Computed values

At the optB86b-vdW level, a 2D slab of chromium(III) bromide (CrBr3) (in-plane εxx = εyy = +1.5%) shows a calculated band gap of 1.49 eV.

According to HSE06@PBE, ordered W0.75Mo0.25O3 (space group P4/mmm) (+1% (110) biaxial strain) has a calculated band gap of 1.80 eV.

At the GW (G0W0 from PBE) level, wurtzite AlAs (space group P63mc) shows a calculated band gap of 2.39 eV. When AlAs (cubic, F-43m) is measured, the band gap is 2.16 eV (indirect).

According to PBE0@PBE, RbKHgO2 (space group I4mm) ([001] axis strained by +2.4%, remaining dimensions unchanged) has a calculated band gap of 4.19 eV.

According to PBE0@PBE, Cs2LiBiBr6 (space group Fm-3m) (uniaxial strain ε = +1% along [111]) has a calculated band gap of 4.38 eV.

According to LAK, HfMoS5 (space group I4mm) (with the lattice vectors of VMoS5) has a calculated band gap of 0.00 eV.

According to DFT (PBEsol), Be12V (space group I4/mmm) (+0.5% (001) biaxial strain) has a calculated band gap of 0.00 eV. Experimentally, unstrained Be12V (I4/mmm) has a band gap of 0 eV (a metal, no gap).

At the BLYP level, ScPb2NbO6 (space group Amm2) (-0.5% biaxial strain in the (001) plane) shows a calculated band gap of 2.85 eV. As measured, unstrained ScPb2NbO6 (alloy, Pm-3m) has a band gap of 3.2 eV (optical absorption edge).

According to GW (G0W0 from LDA), cubic hafnia (space group Fm-3m) (external pressure of 8 GPa) has a calculated band gap of 5.64 eV. Experimentally, HfO2 (phase not stated) at ambient pressure has a band gap of 5.6 eV.

According to DFT-LDA, TaWSe4 (space group P-3m1) (uniaxial strain ε = +0.8% along [1-100]) has a calculated band gap of 0.00 eV.

At the DFT (r2SCAN) level, ordered CdS0.5Se0.5 (space group R-3m) shows a calculated band gap of 0.22 eV.

At the PBE0@PBE level, ordered Hf0.75Zr0.25O2 (space group Amm2) (-0.8% (100) biaxial strain) shows a calculated band gap of 7.10 eV.